First-principles data

1. O4TiV (No. 113): SevenNet-l3i5 (machine-learned potential) elastic constant C44 69.90 GPa
2. Pt8Si3Ge (I4/mmm): PET-OMat-S (machine-learned potential) elastic constant C44 53.08 GPa, highest zone-centre vibration of the computed cell 392.9 cm⁻¹, energy of mixing from Pt2Si and Pt2Ge in the I4/mmm structure 4.866 meV/atom
3. InO4ScZn (No. 160): MACE-MPA-0 (machine-learned potential) elastic constant C44 48.35 GPa, Poisson's ratio (Hill average) 0.335, longitudinal speed of sound in a polycrystal 6.202 km/s, transverse speed of sound in a polycrystal 3.092 km/s, elastic Debye temperature 438.2 K
4. Ag3As2Ca3P (No. 189): DFT (PBEsol) (remark: doubtful) elastic constant C44 46.51 GPa, Poisson's ratio (Hill average) 0.248, longitudinal speed of sound in a polycrystal 4.778 km/s, transverse speed of sound in a polycrystal 2.767 km/s, elastic Debye temperature 336.1 K
5. ordered GaTe0.5Se0.5 (No. 187): MACE-MPA-0+D3(BJ) (machine-learned potential) elastic constant C44 13.98 GPa, Poisson's ratio (Hill average) 0.242
6. CdGe2Li2Si (No. 160): PET-OMat-S (machine-learned potential) elastic constant C44 24.41 GPa, Poisson's ratio (Hill average) 0.289, longitudinal speed of sound in a polycrystal 4.230 km/s, transverse speed of sound in a polycrystal 2.306 km/s, elastic Debye temperature 285.1 K
7. HfZrN2 (P-6m2): PET-MAD-S 1.6 (machine-learned potential) elastic constant C44 148.5 GPa, Poisson's ratio (Hill average) 0.194, longitudinal speed of sound in a polycrystal 6.580 km/s, transverse speed of sound in a polycrystal 4.056 km/s, elastic Debye temperature 585.7 K
8. GaO3Sc (No. 155): DFT (PBEsol) elastic constant C44 78.25 GPa, highest zone-centre vibration of the computed cell 646.1 cm⁻¹, Poisson's ratio (Hill average) 0.316, longitudinal speed of sound in a polycrystal 7.844 km/s, transverse speed of sound in a polycrystal 4.065 km/s, elastic Debye temperature 616.0 K
9. ordered InP0.5Sb0.5 (No. 115): DFT (PBE) (remark: doubtful) elastic constant C44 29.24 GPa, Poisson's ratio (Hill average) 0.298, Vickers hardness (empirical estimate) 3.235 GPa
10. cubic Na3SbSe4: DFT (PBE) (remark: doubtful) elastic constant C44 3.03 GPa, transverse speed of sound in a polycrystal 1.101 km/s, elastic Debye temperature 123.3 K
11. ScIn2GaO6 (P-6m2): SevenNet-l3i5 (machine-learned potential) elastic constant C44 68.87 GPa, Poisson's ratio (Hill average) 0.322, longitudinal speed of sound in a polycrystal 6.360 km/s, transverse speed of sound in a polycrystal 3.262 km/s, elastic Debye temperature 467.1 K
12. rosiaite-type O6PbSb2: MACE-MPA-0 (machine-learned potential) elastic constant C44 34.21 GPa, Poisson's ratio (Hill average) 0.289, longitudinal speed of sound in a polycrystal 4.698 km/s, transverse speed of sound in a polycrystal 2.561 km/s, elastic Debye temperature 342.6 K
13. MnOTeZn (No. 156): SevenNet-l3i5 (machine-learned potential) elastic constant C44 12.74 GPa
14. PdPtSbBi (P3m1): MACE-MPA-0 (machine-learned potential) elastic constant C44 25.08 GPa, Poisson's ratio (Hill average) 0.381, longitudinal speed of sound in a polycrystal 3.429 km/s, transverse speed of sound in a polycrystal 1.504 km/s, elastic Debye temperature 179.4 K
15. InSbSeTe2 (No. 160): PBE+D3(BJ) elastic constant C44 5.92 GPa, Poisson's ratio (Hill average) 0.365
16. rhombohedral LaAlO3 (R-3c): SevenNet-0 (machine-learned potential) elastic constant C44 85.32 GPa, Poisson's ratio (Hill average) 0.345, longitudinal speed of sound in a polycrystal 6.299 km/s, transverse speed of sound in a polycrystal 3.067 km/s, elastic Debye temperature 459.3 K [lab value: C44 = 121 GPa (Brillouin scattering and ultrasound)]